Computed values

With PBE, we obtain for a 2D slab of ordered Hf0.5Zr0.5S3 [Pm, monoclinic] (number of layers: 2) (remark: doubtful) a valence band maximum below the vacuum level of 6.1 eV.
With HSE06@PBE, we obtain for a 2D slab of 2H-WTe2 [P6_3/mmc, hexagonal] (number of layers: 3) a theoretical band gap Eg of 1.3 eV. Measurements on WTe2 (6-layer polytype, Pmn21) find a band gap of 0.03 eV (film, doped, 2 layers, 10 K, ARPES).
With PBE, we obtain for Al4 Ga4 N5 P3 [Pm, monoclinic] a formation energy from the elements of -0.5 eV atom⁻¹.
Calculations on FeGe2TaO6 [Fm-3m] with SevenNet-l3i5 (machine-learned potential) yield a highest Γ-point phonon frequency of the simulation cell of 888.8 cm⁻¹.
With PBE+D3(BJ), we obtain for a 2D slab of α-SnO [P4/nmm, tetragonal] (number of layers: 3) a CBM depth below vacuum of 3.8 eV. Measurements on SnO (P4/nmm) find an electron affinity of 3.8 eV (printed film about 4 nm thick, UPS).
Calculations on ordered TiSi0.5Ge0.5 [Pmmm, orthorhombic] with PBEsol yield an a-axis length of 3.633 Å, a unit-cell edge length b of 3.764 Å and a lattice parameter c of 4.344 Å.
Calculations on K1 Mn1 P1(100) [P4/nmm, tetragonal] (3.8-Å-thick slab) with PBE (remark: not the ground state) yield a surface energy σ of 0.7 J m⁻².
Calculations on the neutral In self-interstitial (In_i) in C1 In1 [Fm-3m, cubic] (supercell of 32 atoms) with r2SCAN yield a largest displacement of a host atom of 0.563 Å.
With PBE+D3(BJ), we obtain for a 2D slab of Bi1 Sb1 Te3 [R3m, rhombohedral] (1L nanosheet) (remark: doubtful) a CBM depth below vacuum of 4.3 eV.
With PBE, we obtain for D019 Mg0.75Cd0.25(0001) (5.1-Å-thick slab) a surface energy σ of 0.6 J m⁻².
With r2SCAN+rVV10, we obtain for 1T-HfSe2 [P-3m1] a theoretical band gap Eg of 0.8 eV. Experimentally, it has a band gap of 1.1 eV.
Calculations on a neutral Ni vacancy (next to 3 Ni and 3 Se) in CuNiSe2 [P3m1] (36-atom cell) with PBEsol yield a DOS within ~0.4 eV of EF of 0.560 states/eV per atom.
With PBE+D4, we obtain for Ca1 O4 S1(110) [F-43m, cubic] (12.0-Å-thick slab) a CBM depth below vacuum of 2.5 eV.
With LDA, we obtain for Sn substituting for Ge in Si2CGe [P3m1] (1 in 9) (remark: doubtful: it includes the strain energy of another functional's geometry) a substitutional energy of 1.5 eV.
Calculations on Nb(001) (4.9-Å-thick slab) with PBEsol yield a work function φ of 3.7 eV. Measurements on it find a work function of 4.02 eV (bcc, single crystal, (001) face).
With LDA, we obtain for Hg3 Se1 Te4 Zn2(010) [Cm, monoclinic] (9.0-Å-thick slab) a CBM depth below vacuum of 4.5 eV.